According to PBEsol, AlB3As4 (R3m, rhombohedral) (pressurized to 8 GPa) has a volume per atom of 14.6 Å3/atom.
At the LDA level, Y3CuZn2 (P-3m1, trigonal) shows a volume per atom of 20.5 Å3/atom.
At the BLYP level, Ag2CdGeSe2Te2 (C2, monoclinic) (+1% strain applied along the [010] axis) shows a volume per atom of 32.5 Å3/atom.
According to r2SCAN, Sr2AuO2Br (R-3m, rhombohedral) has a volume per atom of 23.2 Å3/atom.
At the r2SCAN level, HfW2VC4 (P4/mmm, tetragonal) shows a volume per atom of 10.5 Å3/atom.
At the MACE-MPA-0 (machine-learned potential) level, AcCuOTe (P4/nmm, tetragonal) (+2% (001) biaxial strain) shows a volume per atom of 22.3 Å3/atom.
At the vdW-DF3-opt2 level, V3Zn (Pm-3n, cubic) shows a volume per atom of 13.1 Å3/atom.
According to r2SCAN, TaWAu8 (Cmmm, orthorhombic) has a volume per atom of 17.2 Å3/atom.
According to PBEsol, InGa4N3As2 (R3m, rhombohedral) has a volume per atom of 16.3 Å3/atom.
According to rev-vdW-DF2, TlPbFCl2 (P21/m) has a volume per atom of 27.8 Å3/atom.
At the HSE06+D3 level, Li2TeI4Br2 (C2, monoclinic) shows a volume per atom of 34.1 Å3/atom.
According to r²SCAN+SOC, LaAg2Si2 (I4/mmm, tetragonal) has a volume per atom of 19.8 Å3/atom. In experiments on it, the volume is 19.63 Å³/atom (diffraction).